DFT results

YB (R-3m) | r2SCAN+rVV10 | volume: 17.1 Å³ per atom
Nb3WS8 (Pm) | r2SCAN+rVV10 | volume: 19.5 Å³ per atom
Bi2CdS4 (Fd-3m) | r2SCAN+rVV10 | volume: 26.6 Å³ per atom
TaSbO4 (P-1) | DFT (r2SCAN) | volume: 13.8 Å³ per atom; vs measured: TaSbO4 (Pnna): volume = 13.37 Å³/atom (diffraction)
gallium(III) oxide (Ga2O3) (Pnma, No. 62) | DFT (PBEsol) | volume: 10.5 Å³ per atom; vs measured: Ga2O3 (C2/m): volume = 10.44 Å³/atom (273 K, diffraction)
potassium iridium zinc arsenide KIr4Zn2As2 (P4/mmm, No. 123) | DFT (r2SCAN) | volume: 18.0 Å³ per atom
MgThSbN (P4/nmm, No. 129) | DFT (r2SCAN) | volume: 22.5 Å³ per atom
Mg3RuI8 (P-3m1) | HSE06+D3 | volume: 30.6 Å³ per atom
Cs4Li3CuSe2S2 (P-4m2) | rev-vdW-DF2 | volume: 26.5 Å³ per atom
Nb-W-Ni-Tl compound Nb4W2NiTl2 (I4/mmm, No. 139) | DFT (r2SCAN) | volume: 18.7 Å³ per atom
AgThSbO (P4/nmm, No. 129) | DFT (r2SCAN) | volume: 20.6 Å³ per atom
Sc5Ta2N5 (I4/mmm) | DFT (r2SCAN) | volume: 12.8 Å³ per atom
strontium nitride bromide (Sr2NBr) (R-3m, No. 166) | DFT (r2SCAN) | volume: 24.5 Å³ per atom; vs measured: volume = 24.37 Å³/atom (diffraction)
Mg-Rh-In compound MgRh5In4 (C2/m, No. 12) | DFT (r2SCAN) | volume: 16.1 Å³ per atom
palladium titanium oxide PdTi11O24 (C222, No. 21) | hybrid DFT (HSE06) | volume: 11.3 Å³ per atom
titania (TiO2) (P321, No. 150) | DFT (PBEsol) | volume: 10.1 Å³ per atom; vs measured: TiO2 (P42/mnm): volume = 10.41 Å³/atom (diffraction)
Ta-W-Tl-In compound Ta18W12TlIn5 (Pmmn, No. 59) | DFT (r2SCAN) | volume: 18.7 Å³ per atom
La2NH3 (Pn-3m, No. 224) | hybrid DFT (HSE06) | volume: 15.3 Å³ per atom
In4CdAs4Te (I-4, No. 82) | r2SCAN+rVV10 | volume: 29.4 Å³ per atom
Li3SbO6H6F2 (R-3m, No. 166) | r2SCAN+rVV10 | volume: 8.0 Å³ per atom
HgZn3 (P63/mmc) | DFT (r2SCAN) | volume: 17.2 Å³ per atom
Ba4CaZnSe2O12 (R-3m) | hybrid DFT (HSE06) | volume: 13.2 Å³ per atom
CaMgIrCu3 (R3m) | DFT (r2SCAN) | volume: 15.6 Å³ per atom
NbCuAg15P15N32 (I-4, No. 82) | r2SCANh | volume: 11.1 Å³ per atom
silver rhodium telluride AgRhTe4 (P2/m, No. 10), no spin | r2SCAN+D4 | volume: 26.4 Å³ per atom
Na2AgTiCl6 (P-31c) | DFT (r2SCAN) | volume: 24.5 Å³ per atom
lanthanum protactinium oxide LaPaO4 (P4/mmm, No. 123) | DFT (r2SCAN) | volume: 14.0 Å³ per atom
titanium niobium nitride TiNb2N4 (P63/mmc, No. 194) | DFT (r2SCAN) | volume: 10.2 Å³ per atom
Na7O2(PO4) (P213) | DFT (PBEsol) | volume: 13.4 Å³ per atom
Sc-Ru-Ga compound ScRu2Ga (P4/mmm, No. 123) | DFT (r2SCAN) | volume: 14.7 Å³ per atom
CuAu2TaTe4 (Pma2) | r2SCAN+rVV10 | volume: 28.4 Å³ per atom
Cs2MgSn (Cmcm) | DFT (r2SCAN) | volume: 46.5 Å³ per atom